First-principles data

crystal & symmetry & system & functional & remark & result & measured \\
\hline
VCr2P3 & Pnma & no spin & r2SCAN & - & average volume per atom 12.4 Å³ per atom & - \\
ZrBa3O5 & P2/c & - & r2SCAN & - & magnetization M 0.00 Bohr magnetons per atom & - \\
HfBa3O5 & C2 & - & r2SCAN & - & average volume per atom 17.9 Å³ per atom & - \\
Heusler SnZrCo2 & - & double counting: fixed, bands: r2scan, kelvin: 600 & r2SCAN+DMFT at 600 K with a fixed double counting & - & proportion of states on the magnetic ions at the poorer edge of the DMFT band gap, defined as 0 if the gap is absent or set by a broad band 0.00 % & - \\
GaNi2Mn2As & P21/m & - & r2SCAN & - & G 42 GPa; Young's modulus 112 GPa & - \\
Cr2Mo4O9 & P-3c1 & - & HSE06 & - & computed band gap E_g 1.74 eV & - \\
Ni2AlSi & Fm-3m & - & PBEsol & - & formation energy -0.59 eV per atom & - \\
LiCu3Ti2O6 & C2/m & - & r2SCAN & - & density 4.88 g/cm3; formation energy with respect to competing phases -6 meV per atom; cohesion energy 5.47 eV per atom & - \\
Nb2AsP & Pmn21 & (120) surface & PBEsol & - & surface energy 1.89 J/m2 & - \\
Nb3YC3 & P1 & - & PBEsol & - & density 7.10 g/cm3; DOS at E_F 0.29 per eV per atom & - \\
Ni2Sb2Se5 & I4/mmm & - & r2SCAN+rVV10 & the magnetic order is undecided & magnetization M 0.00 Bohr magnetons per atom & - \\
CsAgCoF6 & P-1 & - & r2SCAN+U & not an altermagnet & degree of spin polarisation of a current flowing in the best direction 0.00 %; maximal altermagnetic spin-splitting energy 0.00 eV; average altermagnetic spin splitting 0.000 eV & - \\
BeZn2Se3 & Cc & - & HSE06 & - & computed smallest direct gap 3.23 eV; computed SOC-corrected band gap 3.09 eV & - \\
Fe5CaSr4O15 & P4/m & - & r2SCAN & - & magnetization M 0.77 Bohr magnetons per atom & - \\
Li16CuTi5Nb2Si8O41 & P1 & - & r2SCAN & - & average volume per atom 10.3 Å³ per atom & - \\
Mg2Ti2Se5 & C2/c & - & r2SCAN+rVV10 & - & density 4.72 g/cm3; formation energy with respect to competing phases 63 meV per atom; cohesion energy 4.35 eV per atom & - \\
PtZnAg2S4 & P1 & - & r2SCAN+rVV10 & - & density 6.50 g/cm3; formation energy with respect to competing phases 48 meV per atom; cohesion energy 3.71 eV per atom; DOS at E_F 0.06 per eV per atom & - \\
Nb2Sb2O7 & C2/c & NSP calculation & r2SCAN+rVV10 & - & formation energy -2.26 eV per atom & - \\
Co8B & Fm-3m & - & r2SCAN & - & magnetization M 1.44 Bohr magnetons per atom & - \\
zinc silicon nitride & P41212 & - & r2SCAN & - & density 4.75 g/cm3; formation energy with respect to competing phases 46 meV per atom; cohesion energy 4.85 eV per atom & - \\
Sn7Ge3 & Imm2 & - & r2SCAN & - & formation energy 0.03 eV per atom & - \\
ruthenium dioxide & P21/m & - & r2SCAN & - & average volume per atom 11.8 Å³ per atom & RuO2 (P42/mnm): volume = 10.45 Å³/atom (diffraction) \\
Cu3O4 & P21 & - & r2SCAN+U & - & formation energy -0.55 eV per atom & - \\
Ti2RuCu2 & I4/mmm & - & LDA & - & magnetization M 0.00 Bohr magnetons per atom & - \\